formula; space group; functional; remark; result; measured
fluorite-type cobalt disilicide; -; HSE06+D3; -; a-axis lattice constant 5.236 angstrom; a = 5.35 Å (C1)
thallium gallium telluride (TlGaTe2); I4/mcm, No. 140; DFT (LDA); -; "a-axis lattice constant 8.237 angstrom; lattice constant c 6.685 angstrom"; a = 8.429, c = 6.865 Å (diffraction)
AlN; F-43m; HSE06+D3; -; a-axis lattice constant 4.332 angstrom; a = 4.38 Å (zincblende, 298 K)
rutile lead dioxide; -; DFT (PBEsol); -; "a-axis lattice constant 5.006 angstrom; lattice constant c 3.412 angstrom"; a = 4.93, c = 3.37 Å (rutile)
xenotime yttrium phosphate; I41/amd, No. 141; revPBE+D3; -; "a-axis lattice constant 6.904 angstrom; lattice constant c 6.052 angstrom"; a = 6.878, c = 6.036 Å (xenotime)
triclinic thallium antimony sulfide; -; rVV10; -; "a-axis lattice constant 6.188 angstrom; b-axis lattice constant 6.677 angstrom; lattice constant c 11.957 angstrom; unit-cell parameter α 104.85 degrees; β angle 96.27 degrees; unit-cell parameter γ 107.02 degrees"; a = 6.123, b = 6.293, c = 11.838 Å (on the paper's own axes)
C15 CaAl2; Fd-3m, No. 227; r2SCAN+D4; -; a-axis lattice constant 7.958 angstrom; a = 8.02 Å (C15 Laves)
Li3NiCoMnO6; C2, No. 5; PBE+U; -; "a-axis lattice constant 5.024 angstrom; b-axis lattice constant 8.702 angstrom; lattice constant c 5.075 angstrom; β angle 109.35 degrees"; -
beta-NaFeO2-type lithium gallium selenide; -; DFT (PBEsol); -; "a-axis lattice constant 6.845 angstrom; b-axis lattice constant 8.241 angstrom; lattice constant c 6.549 angstrom"; a = 6.832, b = 8.237, c = 6.535 Å (diffraction, on the paper's own axes)
niningerite (magnesium sulfide); -; optB88-vdW; -; a-axis lattice constant 5.217 angstrom; a = 5.21 Å (powder, X-ray diffraction)
Cs2ZnGe3Se8; P212121, No. 19; DFT (r2SCAN); -; "a-axis lattice constant 7.645 angstrom; b-axis lattice constant 13.101 angstrom; lattice constant c 17.803 angstrom"; a = 7.576, b = 12.619, c = 17.654 Å (293 K, diffraction, on the paper's own axes)
inyoite (CaB3O3(OH)5·4H2O); -; r2SCAN0; -; "a-axis lattice constant 8.315 angstrom; b-axis lattice constant 12.025 angstrom; lattice constant c 10.536 angstrom; β angle 114.04 degrees"; -
barium hexaboride (BaB6); Pm-3m, No. 221; revPBE+D3; -; a-axis lattice constant 4.232 angstrom; a = 4.27 Å (cP7)
monoclinic GaTe; C2/m; AM05; it relaxed far from the starting structure; "a-axis lattice constant 22.877 angstrom; b-axis lattice constant 4.078 angstrom; lattice constant c 13.137 angstrom; β angle 123.04 degrees"; a = 17.404, b = 4.077, c = 10.456 Å (on the paper's own axes)
CoPt3; Pm-3m, No. 221; rev-vdW-DF2; -; a-axis lattice constant 3.866 angstrom; a = 3.831 Å (Cu3Au (L1_2) type, ordered at 700 C)
PbCu2O2; C2/c, No. 15; PBE+D3; -; "a-axis lattice constant 8.121 angstrom; b-axis lattice constant 8.188 angstrom; lattice constant c 6.108 angstrom; β angle 133.04 degrees"; a = 8.223, b = 8.289, c = 6.015 Å (diffraction, on the paper's own axes)